Calculated properties

Q: What does r2SCAN give for Ga<sub>2</sub>AsTe (R-3m, No. 166) (remark: without LO-TO splitting)?
A: The ω<sub>max</sub>(Γ) is 179 1/cm.

Task: estimate the r2SCAN+D3(BJ) result for AuO<sub>2</sub>F<sub>6</sub> (P-1, No. 2) (pressurized to 4 GPa).
Answer: cell parameter a 4.743 angstrom, length of lattice vector b 4.824 angstrom, unit cell dimension c 4.842 angstrom, density 5.513 g/cm³, avg. NN distance r<sub>NN</sub> 1.731 angstrom and minimum first-shell distance around O 1.134 angstrom
Measurements on AuO2F6 (P-1) find a = 4.935, b = 4.98, c = 5.013 Å (single crystal, 151 K, single-crystal X-ray diffraction, on the paper's own axes).

Task: estimate the PET-OMAD-S (machine-learned potential) result for TiV2WN4 (P3m1).
Answer: C<sub>44</sub> 200.6 GPa, Poisson's ratio (Voigt–Reuss–Hill average) 0.210, longitudinal acoustic velocity (polycrystalline average) 8.232 km/s, polycrystalline transverse sound velocity 4.989 km/s and Debye characteristic temperature from elastic data 786.5 K

Q: What does vdW-DF give for Hf2SnS4Se2 (P-3m1) (+1.8% shear strain between [0001] and [1-100])?
A: The strain energy E<sub>s</sub> is 0.126 meV/atom and the stress in shear is 0.070 GPa.

Q: What does MACE-MPA-0 (machine-learned potential) give for Cs2TaOBr4Cl (I4mm)?
A: The highest phonon frequency at q = 0 for the cell used in the calculation is 924.7 1/cm and the formation energy referenced to the I4mm phases of Cs<sub>2</sub>TaOCl<sub>5</sub> and Cs<sub>2</sub>TaOBr<sub>5</sub> is 3.714 meV/atom.

Task: estimate the PBEsol result for Au<sub>6</sub>As<sub>2</sub>O<sub>6</sub>SeS (R3, No. 146) (remark: without LO-TO splitting).
Answer: ω<sub>max</sub>(Γ) 1042 1/cm

Q: What does r2SCAN give for Sc<sub>3</sub>GaAlN<sub>5</sub> (R3m, No. 160)?
A: The static relative permittivity is 11.4.

Q: What does r2SCAN give for half-Heusler TaFeSb (+0.8% (111) biaxial strain)?
A: The cell parameter a is 5.934 angstrom, the density is 11.40 g/cm³, the avg. NN distance r<sub>NN</sub> is 2.545 angstrom, the minimum first-shell distance around Fe is 2.539 angstrom, the distance from iron to the furthest atom in its first coordination sphere is 2.580 angstrom and the strain component in the direction normal to (111) is -0.698 %.
Experiment gives unstrained TaFeSb (cubic half-Heusler, F-43m) a = 5.938 Å (ceramic, powder XRD).

Task: estimate the PBEsol result for Rh2PtInB (P4/mmm).
Answer: ρλ product along [001] 96.97 10⁻¹⁶ Ω m², Poisson's ratio (Voigt–Reuss–Hill average) 0.341, longitudinal acoustic velocity (polycrystalline average) 5.077 km/s, polycrystalline transverse sound velocity 2.495 km/s and Debye characteristic temperature from elastic data 345.8 K

Q: What does PBEsol give for beta-Ga2O3 (C2/m) (-1.5% biaxial strain in the (010) plane)?
A: The lowest optical phonon frequency at Γ (imaginary shown as negative) is 106.2 1/cm, the average high-frequency dielectric constant is 4.140 and the directionally averaged long-wavelength refractive index is 2.035.
Experimentally, unstrained Ga2O3 (C2/m) has a refractive index of 1.92 (at 589 nm). Experimentally, unstrained Ga2O3 (β, C2/m) has an electronic permittivity of 3.53.

Task: estimate the r2SCAN result for V<sub>2</sub>WTi<sub>2</sub> (R-3m, No. 166).
Answer: atomic volume 15.0 A^3/atom

Q: What does r2SCAN give for Ba<sub>2</sub>Au<sub>3</sub>Ga (Pmm2, No. 25) (remark: without LO-TO splitting)?
A: The ω<sub>max</sub>(Γ) is 174 1/cm.

Q: What does PBEsol+SOC give for TiNbMoRu (F-43m, No. 216)?
A: The DOS within ~0.2 eV of E<sub>F</sub> is 0.773 states/eV per atom.

Q: What does HSE06 give for BAl<sub>2</sub>N<sub>3</sub> (Cc, No. 9) (-2% (100) biaxial strain)?
A: The calculated lowest direct band-gap energy E<sub>dir</sub> is 4.616 eV.

Task: estimate the HSE06 result for In<sub>3</sub>Ga<sub>2</sub>P<sub>3</sub>Sb<sub>2</sub> (R3m, No. 160).
Answer: atomic volume 27.0 A^3/atom

Task: estimate the LDA result for ordered Mg<sub>0.5</sub>Zn<sub>0.5</sub>O (P-3m1, No. 164) (+1% [0001] uniaxial strain).
Answer: atomic volume 9.3 A^3/atom

Task: estimate the HSE06 result for MgMoO<sub>4</sub> (I4<sub>1</sub>/a, No. 88).
Answer: calculated lowest direct band-gap energy E<sub>dir</sub> 3.959 eV
In the lab, MgMoO4 (C2/m) shows a band gap of 4.97 eV (single crystal, optical absorption edge).

Q: What does HSE06 give for Rb<sub>4</sub>GaI<sub>5</sub> (I4, No. 79) (remark: doubtful: it includes the strain energy of another functional's geometry)?
A: The ΔH<sub>f</sub> is -1.44 eV/atom.

Q: What does PBEsol give for ZrRuAuZn (I-4m2, No. 119) (remark: without LO-TO splitting)?
A: The ω<sub>max</sub>(Γ) is 219 1/cm.

Q: What does HSE06 give for Si<sub>5</sub>C (P-6m2, No. 187) (-1% [1-100] uniaxial strain)?
A: The DOS within ~0.4 eV of E<sub>F</sub> is 0.063 states/eV per atom, the strain energy E<sub>s</sub> is 0.955 meV/atom and the uniaxial normal stress (compression negative) is -1.862 GPa.

Q: What does PBEsol give for MgCd<sub>2</sub>Zn<sub>5</sub>Se<sub>8</sub> (P3m1, No. 156) (remark: doubtful: two programs disagree under PBEsol)?
A: The hole effective mass m<sub>h</sub>* harmonically averaged over directions is 0.412 m_0.

Q: What does HSE06 give for Mg<sub>2</sub>NbAg<sub>3</sub> (P4/mmm, No. 123)?
A: The bulk modulus K is 87 GPa.

Q: What does PET-MAD-S 1.6 (machine-learned potential) give for ScNi<sub>4</sub>Au (F-43m, No. 216) (ε = +3.6% along [111], all other strain components zero) (remark: without LO-TO splitting)?
A: The ω<sub>max</sub>(Γ) is 344 1/cm.

Q: What does optB86b-vdW give for HgGaAlTeS<sub>2</sub>Se (P1, No. 1) (remark: doubtful: it includes the strain energy of another functional's geometry)?
A: The ΔH<sub>f</sub> is -0.61 eV/atom.